First-principles data

According to r2SCAN, AgSiAs (R3m) (on the lattice of AgSiP) has a computed E_gap of 0.4 eV.
According to HISS, SrSbPO6 (P312) has a computed E_gap of 6.5 eV.
According to HISS, CdPtAl5 (P4/mmm) has a computed E_gap of 0.0 eV.
According to HISS, Rh3Al5 (P4mm) (on the lattice of Ag3Al5) has a computed E_gap of 0.0 eV.
According to HSE06, GaZn5 (P-6m2) has a computed E_gap of 0.0 eV.
At the RS-DDH level, Rb2MgZn2Se4 (C2/m) shows a computed E_gap of 3.4 eV.
According to vdW-DF3-opt2, Sn7Ge3PbSi (P3m1) has a computed E_gap of 0.0 eV.
At the r2SCAN level, KScMnCl6 (P312) shows a computed E_gap of 3.1 eV.
According to HSE06, TiZnRhGa (I-4m2) has a computed E_gap of 0.2 eV.
According to HSE06, AgCuAl2O4 (P-6m2) (+1% biaxial strain in the (0001) plane, other dimensions held) has a computed E_gap of 2.4 eV.
According to HSE06, SrAl2Si2O8 (strontium aluminosilicate) (P-3) has a computed E_gap of 6.8 eV.
At the HSE06 level, Zr2TaSi6 (C222) shows a computed E_gap of 0.0 eV.
According to HSE06, Zr2RuSi2 (Immm) (+1% uniaxial strain along [001], other dimensions held) has a computed E_gap of 0.0 eV.
At the HSE06 level, MgTiCuZn (F-43m) (pressurized to 15 GPa) shows a computed E_gap of 0.0 eV.
According to LDA, YCuSe2 (P2/m) (in the unit cell of YCuS2) has a computed E_gap of 0.3 eV.
At the HSE06 level, SrWO4 (strontium tungstate) (I41/a) (in the unit cell of BaWO4) shows a computed E_gap of 6.1 eV.
According to SCAN0, W2Mo2S7Se (P3m1) (+0.75% (0001) biaxial strain) has a computed E_gap of 1.8 eV.
According to TPSS, TaCrC (P3m1) has a computed E_gap of 0.0 eV.
At the r2SCAN level, BaLiCuSi (R3m) shows a computed E_gap of 0.0 eV.
At the TM level, NbNiB4 (Cmmm) (in the unit cell of ZrNiB4) shows a computed E_gap of 0.0 eV.
At the HSE06 level, Cs2K2AgAuSb2 (P-1) shows a computed E_gap of 1.4 eV.
According to EV93, MgGeN2 (magnesium germanium nitride) (R-3m) (-1% (10-10) biaxial strain) has a computed E_gap of 2.9 eV. In experiments on MgGeN2 (Pna21), the band gap is 4.28 eV (film, optical transmittance).
According to evGW0@r2SCAN, Cu2ZnSiS4 (Pmn21) has a computed E_gap of 2.5 eV. When it is measured, the band gap is 3.04 eV (orthorhombic, wurtzite-derived).
According to HSE12s, monoclinic gallium sesquisulfide (Cc) has a computed E_gap of 3.0 eV. As measured, it has a band gap of 3.2 eV.
At the PBEsol level, Sr2ZnSi (Amm2) shows a computed E_gap of 0.0 eV.
At the HSE12s level, Ir4CuAl3 (P4/mmm) shows a computed E_gap of 0.0 eV.
According to HISS+SOC, Ti6ZnSb2 (P-62m) has a computed E_gap of 0.0 eV.
According to LDA, SiGe (P3m1) has a computed E_gap of 0.4 eV. In the lab, Si0.5Ge0.5 (alloy, amorphous) shows an optical gap of 1.45 eV (film, hydrogenated a-Si,Ge:H, about 50 at.% Ge, glow discharge, Tauc plot).
At the GW (G0W0@r2SCAN) level, SrTiF5 (C2/c) shows a computed E_gap of 4.9 eV.
At the HSE06 level, ZnInGaGeN4 (Pm) (in the unit cell of ZnInGaSnN4) shows a computed E_gap of 0.9 eV.
At the HSE06 level, KTlH2I4 (I422) shows a computed E_gap of 4.0 eV.
According to MS1, CuPtF6 (R-3) has a computed E_gap of 0.0 eV.